Calculated properties

compound & symmetry & case & functional & remark & formation energy [eV/atom] & experiment \\
\hline
In$_9$AgNi$_5$ & P31m & - & WC & doubtful: it includes the strain energy of another functional's geometry & -0.1 & - \\
IrTi$_2$Si$_2$ & P4/mbm & - & r2SCAN+rVV10 & doubtful: it includes the strain energy of another functional's geometry & -1.0 & - \\
iron(II,III) sulfide & C2/m & - & r2SCAN meta-GGA & - & -0.4 & - \\
Fe$_4$AsP$_3$Se$_4$ & P1 & - & MACE-MPA-0 (machine-learned potential) & - & -0.4 & - \\
Ba4Mg4Bi2SbAsH4 & Pm & - & DFT (PBEsol) & - & -0.7 & - \\
AuCuPd$_7$ & Cm & - & PET-OMAD-S (machine-learned potential) & - & 0.0 & - \\
Ni$_2$PtCo$_4$ & R3m & - & DFT-LDA & doubtful: it includes the strain energy of another functional's geometry & 0.1 & - \\
Al$_3$Pt$_2$ & P$\bar{3}$m1 & - & HSE06 hybrid DFT & doubtful: it includes the strain energy of another functional's geometry & -1.2 & formation enthalpy = -475 kJ/mol, or -0.9846 eV/atom (quoted from the de Boer and Pretorius compilations) \\
CdPbI₄ & C2/m & nanosheet, 1 layer & PET-OMat-S+D3(BJ) (machine-learned potential) & - & -0.8 & - \\
iron tetranitride & P$\bar{1}$ & - & DFT-LDA & doubtful: it includes the strain energy of another functional's geometry & 0.0 & - \\
SnGa$_5$Ti$_4$ & P4/m & - & DFT-LDA & doubtful: it includes the strain energy of another functional's geometry & -0.5 & - \\
NiCoGe$_2$ & Pmn2$_1$ & - & DFT (PBEsol) & - & -0.3 & - \\